crystal	symmetry	system	functional	remark	result	observed
trigonal GaAl3N2P2	P3m1, no. 156	+4.5% biaxial strain parallel to (0001)	LDA	-	energy relative to the unstrained cell 36.88 meV/atom; mean in-plane stress, positive in tension 7.981 GPa	-
hexagonal La2Ag6AlGa3	P-6m2, no. 187	-	r2SCAN	-	formation energy -0.27 eV/atom	-
Li2HgGeS2Te2	Fmm2	-	PBEsol	without LO-TO splitting	highest zone-center phonon 423 cm-1	-
trigonal ScPd2In2	P-3m1, no. 164	-	HSE06	-	elastic constant C33 217.9 GPa; elastic constant C44 33.73 GPa; Poisson's ratio (Hill average) 0.326; longitudinal speed of sound in a polycrystal 4.425 km/s; transverse speed of sound in a polycrystal 2.246 km/s; elastic Debye temperature 276.2 K	-
CsKCdO2	C2/m	-	PBEsol	-	bulk modulus 26 GPa	-
epsilon-iron monosilicide	P2_13, no. 198	-	MS-B86bl	-	energy relative to the CsCl type structure 13.37 meV/atom	-
tetragonal Ba3CuN2O	P4/mmm, no. 123	-	LDA	-	elastic constant C33 176.0 GPa; elastic constant C44 22.00 GPa; Poisson's ratio (Hill average) 0.321; longitudinal speed of sound in a polycrystal 4.505 km/s; transverse speed of sound in a polycrystal 2.313 km/s; elastic Debye temperature 283.7 K	-
monoclinic LaYMo2N6	Pm, no. 6	+2.4% [001] uniaxial strain	M06-HF	-	theoretical smallest direct gap 7.828 eV	-
half-Heusler TiPtGe	F-43m, no. 216	+1% [111] uniaxial strain	LDA	-	theoretical smallest direct gap 1.760 eV	-
tetragonal Zr6Ti4ZnAg	I4/mmm, no. 139	-	PET-MAD-S 1.6 (machine-learned potential)	-	volume 20.1 Å³/atom	-
CdAsP	I212121	-	GW (G0W0 from PBE)	-	theoretical band gap 0.92 eV	-
RuSbS	P21/c	-	PBEsol	-	volume 18.1 Å³/atom	-
orthorhombic InTeS	Cmcm, no. 63	at 4.5 GPa	HSE06	-	volume 24.4 Å³/atom	-
trigonal Mg3LaAl8	P3m1, no. 156	-	PBEsol	-	bulk modulus 65 GPa	-
orthorhombic ordered CdSe0.75Te0.25	Pmmm, no. 47	-	PET-MAD-S 1.6 (machine-learned potential)	-	formation energy -0.58 eV/atom	-
tetragonal Y2RuAgC	P4/mmm, no. 123	-	r2SCAN	-	theoretical band gap 0.00 eV	-
tetragonal NbRhIr2	P4/mmm, no. 123	-	PBEsol	-	volume 14.5 Å³/atom	-
hexagonal Ti6AgGe	P-6m2, no. 187	-	MS1	doubtful: the average over energy may be far from the value at the Fermi level itself, and can even change the other way	density of states within about 0.2 eV of the Fermi level 1.055 states/eV per atom	-
tetragonal BiSO	I4/mmm, no. 139	-	optB88-vdW	-	theoretical smallest direct gap 0.811 eV	-
SrZnO2	Cmcm	-	B1WC	-	theoretical smallest direct gap 3.492 eV	SrZnO2 (Pnma): band gap 3.95 eV (nanostructure, optical absorption edge)
tetragonal K2HgSiSe4	I-42m, no. 121	-	PET-OMat-S (machine-learned potential)	-	volume 28.9 Å³/atom	-
LaTaSi	P4/nmm	-	mBEEF	-	formation energy -0.49 eV/atom	-
trigonal zinc monoxide	P3m1, no. 156	-1.2% biaxial strain parallel to (0001)	DD-RSH-CAM	-	theoretical smallest direct gap 3.807 eV	unstrained ZnO (P63mc): band gap 3.2 eV (bulk)
orthorhombic ScZnAlO4	Imma, no. 74	-	PET-OMat-S (machine-learned potential)	without LO-TO splitting	highest zone-center phonon 661 cm-1	-